Calculated properties

Crystal, Symmetry, Case, observed, Method, Result
OsFeNi6, C2/m, +3% biaxial strain in the (001) plane, -, PBE, lattice constant a 8.291 Å; length of lattice vector b 3.660 Å; length of lattice vector c 6.904 Å; density ρ 10.56 g/cc; average nearest-neighbour interatomic distance 2.497 Å; min. Os–1NN distance 2.504 Å
NbZr2Hf2N5, "I4/mmm, no. 139", at 10 GPa, -, PBE, lattice constant a 3.166 Å; length of lattice vector c 22.51 Å; density ρ 10.34 g/cc; average nearest-neighbour interatomic distance 2.221 Å; min. Nb–1NN distance 2.239 Å; first-shell Nb bond distance (max.) 2.248 Å
ordered Sc0.5Al0.5N, "P4/mmm, no. 123", -, -, PBE, lattice constant a 3.058 Å; length of lattice vector c 4.344 Å; density ρ 4.087 g/cc; average nearest-neighbour interatomic distance 2.162 Å
TiTaC2, "R-3m, no. 166", -, -, PBE, lattice constant a 3.123 Å; length of lattice vector c 15.24 Å; density ρ 9.780 g/cc; average nearest-neighbour interatomic distance 2.200 Å; min. Ti–1NN distance 2.195 Å; first-shell Ti bond distance (max.) 2.195 Å
Sr2Cl2BrI, "R3m, no. 160", +1.2% biaxial strain in the (0001) plane, -, PBE, lattice constant a 4.884 Å; length of lattice vector c 31.10 Å; density ρ 3.511 g/cc; average nearest-neighbour interatomic distance 3.071 Å; min. Cl–1NN distance 2.957 Å; first-shell Cl bond distance (max.) 2.958 Å
ordered WSe1.75Te0.25, "P3m1, no. 156", -, -, PBE+D3(BJ), lattice constant a 3.307 Å; length of lattice vector c 25.82 Å; density ρ 9.614 g/cc; average nearest-neighbour interatomic distance 2.553 Å; min. W–1NN distance 2.533 Å; first-shell W bond distance (max.) 2.707 Å
silver(II) oxide, "I41/a, no. 88", -, "a = 6.833, c = 9.122 Å (diffraction); AgO (P21/c): density 7.44 g/cm³ (298 K)", PBEsol, lattice constant a 6.754 Å; length of lattice vector c 9.233 Å; density ρ 7.814 g/cc; average nearest-neighbour interatomic distance 2.044 Å; min. O–1NN distance 2.027 Å; first-shell O bond distance (max.) 2.096 Å
Cr4AlAuS8, "F-43m, no. 216", no spin, -, PBE, lattice constant a 9.872 Å; density ρ 4.753 g/cc; average nearest-neighbour interatomic distance 2.242 Å